First-principles data

| compound | symmetry | experiment | method | remark | result |
|---|---|---|---|---|---|
| Co3Al2Si3O12 garnet | - | a = 11.46 Å (diffraction) | BLYP | - | a-axis length 11.665 angstrom |
| L12 ZrRh3 | Pm-3m, cubic | a = 3.927 Å | BEEF-vdW | - | a-axis length 3.975 angstrom |
| cubic perovskite KMnF3 | - | a = 4.186 Å (cubic perovskite, 293 K) | optB86b-vdW | - | a-axis length 4.201 angstrom |
| orthorhombic PbVO3Cl | Pnma, orthorhombic | a = 10.022, b = 5.288, c = 7.171 Å (single crystal, 153 K, single-crystal X-ray diffraction, on the paper's own axes) | optB88-vdW | - | a-axis length 10.133 angstrom; lattice parameter b 5.296 angstrom; unit-cell parameter c 7.185 angstrom |
| rock-salt TmAs | Fm-3m | a = 5.711 Å (diffraction) | r²SCAN0 | - | a-axis length 5.713 angstrom |
| monoclinic NaCeP2Se6 | P21/c, monoclinic | - | r²SCAN0 | - | a-axis length 12.414 angstrom; lattice parameter b 7.750 angstrom; unit-cell parameter c 11.764 angstrom; unit-cell angle β 112.81 deg |
| Cu2ZnGeSe4 | I-4 | a = 5.61 Å (X-ray diffraction) | BEEF-vdW | - | a-axis length 5.726 angstrom; unit-cell parameter c 11.343 angstrom |
| hexagonal Mg3Cd | P63/mmc, hexagonal | a = 6.26, c = 5.07 Å (D0_19, phase below 160 °C) | GGA-PBE | - | a-axis length 6.342 angstrom; unit-cell parameter c 5.035 angstrom |
| sulvanite Cu3NbS4 | P-43m, cubic | a = 5.5 Å (X-ray diffraction) | vdW-DF-cx | - | a-axis length 5.432 angstrom |
| AlB2-type LuB2 | - | a = 3.246, c = 3.704 Å (hexagonal) | HSE06 hybrid DFT | - | a-axis length 3.231 angstrom; unit-cell parameter c 3.734 angstrom |
| tetragonal CsPb2Br5 | I4/mcm | a = 8.48, c = 15.25 Å (body-centered tetragonal, 300 K) | optB88-vdW | - | a-axis length 8.531 angstrom; unit-cell parameter c 14.940 angstrom |
| 3R-AgInO2 | - | a = 3.276, c = 18.875 Å (3-layer polytype, powder X-ray diffraction) | PBE0 | - | a-axis length 3.294 angstrom; unit-cell parameter c 18.886 angstrom |
| D03 Fe3Ga | Fm-3m, cubic | a = 5.812 Å | BLYP | - | a-axis length 5.854 angstrom |
| C15 LuIr2 | - | a = 7.443 Å (diffraction) | HSE06 hybrid DFT | - | a-axis length 7.465 angstrom |
| cubic Laves phase HfV2 | - | a = 7.4 Å (C15 Laves, 298 K) | revPBE | - | a-axis length 7.365 angstrom |
| tetragonal U3Si | - | a = 6.029, c = 8.696 Å (tI16) | PBE+D3 | - | a-axis length 5.914 angstrom; unit-cell parameter c 8.431 angstrom |
| cubic LuN | Fm-3m, cubic | a = 4.766 Å (rock-salt) | vdW-DF3-opt2 | - | a-axis length 4.731 angstrom |
| Co3O4 | Fd-3m | a = 8.083 Å (spinel) | r²SCAN+rVV10 | - | a-axis length 8.023 angstrom |
| cubic GaAs | - | a = 5.65 Å (zincblende, 298 K) | AM05 | - | a-axis length 5.669 angstrom |
| hexagonal W5B21 | P63/m, hexagonal | - | HSEsol | - | a-axis length 8.921 angstrom; unit-cell parameter c 6.291 angstrom |
| wurtzstannite Cu2CdGeS4 | - | a = 7.705 Å (powder X-ray diffraction, on the paper's own axes) | GGA-PBEsol | - | a-axis length 7.634 angstrom; lattice parameter b 6.493 angstrom; unit-cell parameter c 6.245 angstrom |
| monoclinic AlCl3 | C2/m, monoclinic | a = 5.914, b = 10.234, c = 6.148 Å (diffraction structure refinement, on the paper's own axes) | GGA-PBE | - | a-axis length 6.029 angstrom; lattice parameter b 10.442 angstrom; unit-cell parameter c 7.066 angstrom; unit-cell angle β 105.35 deg |
| orthorhombic CuGeO3 | - | a = 8.5, b = 2.93, c = 4.8 Å (diffraction, on the paper's own axes) | BLYP | it relaxed far from the starting structure | a-axis length 10.131 angstrom; lattice parameter b 3.012 angstrom; unit-cell parameter c 6.238 angstrom |
| cubic Ru2TiSi | Fm-3m, cubic | a = 5.96 Å (L2_1, powder, XRD Rietveld refinement) | PBE+D3 | - | a-axis length 5.935 angstrom |
| α-Tb | - | a = 3.605, c = 5.697 Å (α, hcp, 298 K) | GGA-PBEsol | - | a-axis length 3.551 angstrom; unit-cell parameter c 5.580 angstrom |
| C14 TiMn2 | - | a = 4.82 Å (hP12) | BLYP | - | a-axis length 4.777 angstrom; unit-cell parameter c 7.909 angstrom |
| Ta4AlC3 | P63/mmc | a = 3.09, c = 23.71 Å (β, 413 MAX phase) | rev-vdW-DF2 | - | a-axis length 3.126 angstrom; unit-cell parameter c 24.170 angstrom |
| orthorhombic Pd2Ga | Pnma, orthorhombic | a = 5.483, b = 4.056, c = 7.786 Å (295 K, diffraction, on the paper's own axes) | optB86b-vdW | - | a-axis length 5.523 angstrom; lattice parameter b 4.072 angstrom; unit-cell parameter c 7.832 angstrom |
| red bronze KMo3O9 | C2/m | - | vdW-DF3-opt2 | - | a-axis length 14.284 angstrom; lattice parameter b 7.697 angstrom; unit-cell parameter c 6.385 angstrom; unit-cell angle β 92.44 deg |
| Cd12Ge17B8O58 | P-4 | a = 14.928, c = 4.697 Å (293 K, diffraction) | B3LYP | - | a-axis length 15.131 angstrom; unit-cell parameter c 4.755 angstrom |
| monoclinic Sr2CaWO6 | - | a = 5.77, b = 5.854 Å (powder X-ray diffraction, on the paper's own axes) | PBE+U | - | a-axis length 5.800 angstrom; lattice parameter b 5.935 angstrom; unit-cell parameter c 10.106 angstrom; unit-cell angle β 125.17 deg |
| NaCl-type YbS | - | a = 5.687 Å (NaCl type, 298 K) | PBE0 | - | a-axis length 5.708 angstrom |